DFT results

We ran hybrid DFT (HSE06) on a (001)-oriented slab of TiMoAl4 (about 12 Å thick ({001} on the underlying tetragonal axes), with Cu for the outermost Ti) and found that its electronic density of states near the Fermi level (within about 0.2 eV) is 0.555 states/eV per atom.

When CeSb (Fm-3m) is measured, the ordered moment is 2 μB (magnetically ordered phases, for Ce, quoted from earlier experiments). We ran optPBE-vdW on CeSb (Fm-3m) and found that its electronic density of states near the Fermi level (within about 0.2 eV) is 3.113 states/eV per atom, its Fermi velocity averaged over the Fermi surface is 0.717 10⁵ m/s, its spin polarization P close to the Fermi level is 87.41 % and its maximum atom-resolved spin moment is 0.770 μ_B.

We ran BEEF-vdW on a (110)-oriented orthorhombic SrMg2Au surface (Cmcm, orthorhombic) (4.1 Å film) and found that its electronic density of states near the Fermi level (within about 0.2 eV) is 0.580 states/eV per atom.

When a (0001)-oriented hexagonal Mg4Zn3 surface (P6_3/m, hexagonal) (9.2 Å film) is calculated with hybrid DFT (HSE06), the electronic density of states near the Fermi level (within about 0.2 eV) is 0.301 states/eV per atom.